With PBEsol, we obtain for AgInMnS3 (P1) a mass per unit volume of 4.617 g/cm^3, a nearest-neighbor distance averaged over all atoms of 2.384 Å, a lattice parameter a of 3.963 Å, a unit cell dimension b of 5.659 Å, a lattice parameter c of 6.902 Å and an average of the 4 shortest interatomic distances from the S site of 2.445 Å.

In experiments on CuAlS2 (I-42d), the static permittivity is 7. Calculations on chalcopyrite CuAlS2 (I-42d) with PBEsol yield an ε(0) of 9.

With HSE06, we obtain for AuInTe4 (C2/m) ((001) biaxial strain, ε = +3%) (remark: doubtful: the cell's symmetry or starting geometry may have kept it from a lower structure; without LO-TO splitting) a highest optical phonon frequency at Γ of 137 cm-1.

Calculations on Cr6PdPtN2 (Fm-3m) with LDA yield a θD^el of 615.6 K.

With HSE06+D3(BJ), we obtain for AgCuO10Se4 (P-1) a formation energy from the elements of -0.6 eV/atom.

With r2SCAN, we obtain for MoNTa (P4/nmm) a formation energy from the elements of -0.9 eV/atom.

Calculations on Cu2CoIrS4 (Pm) with r2SCAN+rVV10 yield a conduction-band effective mass of 0.52 m0.

With r2SCAN+SOC, we obtain for Au2CaGa4Y (Amm2) a mean atomic volume of 19 Å3/atom.

With SCAN, we obtain for AlGaLa2 (C2) a D(E) averaged from about 0.4 eV below to about 0.4 eV above EF of 0.987 states/eV per atom.

With PBEsol, we obtain for Ir3Ti4V (I4/mmm) (remark: without LO-TO splitting) a highest optical phonon frequency at Γ of 348 cm-1.

Calculations on C2RhY (Amm2) (uniaxial [010] strain of -1%) with r2SCAN (remark: without LO-TO splitting) yield a highest optical phonon frequency at Γ of 1439 cm-1.

Calculations on BiK2Na (P6_3/mmc) ((0001) biaxial strain, ε = -1%) with r2SCANh yield a calculated minimum vertical band gap of 0.694 eV.

Calculations on Ca2HgZnS4 (R3m) with DD-r2SCANH yield a calculated bandgap energy of 2.5 eV.

With HISS+SOC, we obtain for InNb2Ru3 (P4/mmm) a D(E) averaged from about 0.2 eV below to about 0.2 eV above EF of 0.365 states/eV per atom.

Calculations on Ge5Se5SnTe (P3m1) with r2SCAN yield a softest optical mode frequency at q = 0 (negative if unstable) of 28.87 cm-1.

With r2SCAN, we obtain for PbSn4Te5 (C2/m) (remark: doubtful: the gap is so narrow that the bands may be inverted) a hole effective mass (harmonic mean over directions) of 0.042 m0.